chromium disilicide (CrSi₂) (Fddd), +2% biaxial strain parallel to (001)
functional: r2SCAN+rVV10
volume: 12 Å³/atom
experimental value: unstrained CrSi2 (P6422): volume 12.02 Å³/atom (diffraction)

CsKNa₂Se₂ (P4mm)
functional: GGA-PBEsol
volume: 31 Å³/atom

titanium(III) phosphide (TiP) (Fm-3m)
functional: optB88-vdW
volume: 16 Å³/atom

LiZrNO (P-6m2)
functional: r²SCAN
volume: 12 Å³/atom

AlInWO₆ (P312), +1% biaxial strain parallel to (10-10)
functional: GGA-PBEsol
volume: 11 Å³/atom

LaOH (F-43m)
functional: LDA
volume: 14 Å³/atom

CsRb₂InBr₂Cl₂ (P2/m)
functional: LDA
volume: 35 Å³/atom

In₇N₂P₄As (R3m)
functional: HISS
volume: 22 Å³/atom